tetragonal Mg5CuGa4 (space group P4/mmm, no. 123) by r2SCAN -> Cu 3d orbital occupancy per atom 9.8, EF-referenced center of mass of the occupied Cu 3d partial DOS -3.30 eV, Ga 4s orbital occupancy per atom 1.5, EF-referenced center of mass of the occupied Ga 4s partial DOS -6.01 eV, Ga 4p orbital occupancy per atom 2.8, EF-referenced center of mass of the occupied Ga 4p partial DOS -3.06 eV
ScPtSn (space group P-62c) by r2SCAN -> cell volume per atom 19 Å³/atom [experiment: volume = 19.13 Å³/atom (diffraction)]
tetragonal VIrPt2 (space group P4/mmm, no. 123) by r2SCAN -> site-resolved magnetic moment (V) 1.36 μB, site-resolved magnetic moment (Ir) -0.31 μB, site-resolved magnetic moment (Pt) -0.11 μB
triclinic C3H16Cd2N2O14S3 (space group P-1, no. 2) by r²SCAN+rVV10 -> electron effective mass along a direction 14° from [110] 0.60 m_0, electron effective mass along a direction 18° from [1−10] 0.68 m_0, me* at 7° from the ab-plane normal 1.5 m_0
MgV2O5 (space group Cmcm) by GW (G₀W₀@r²SCAN) -> calculated Eg 3.5 eV
orthorhombic Cs8As2Te (space group Immm, no. 71) by r²SCAN+rVV10 -> first-neighbor distance r(Cs–As) 3.66 Å, NN Cs–Cs separation 3.78 Å, first-neighbor distance r(Cs–Te) 3.82 Å
monoclinic AuSc4TeSe2 (space group P2/m, no. 10) by r2SCAN -> Im ε_inter at ħω = 0.5 eV 39, Im ε_inter at ħω = 0.75 eV 34, Im ε_inter at ħω = 1 eV 24, Im ε_inter at ħω = 1.25 eV 18, Im ε_inter at ħω = 1.5 eV 13, Im ε_inter at ħω = 2 eV 10
rhombohedral MnSc6O12 (space group R-3, no. 148) by r²SCAN+U -> mean Mn spin moment together with the spin it induces in its surroundings 1 μB